gray tin (tin), at 3 GPa | GFN1-xTB (tight binding) | V/N 32.9 Å^3/atom; vs experiment: Sn (Fd-3m) at ambient pressure: volume = 34.19 Å³/atom (diffraction)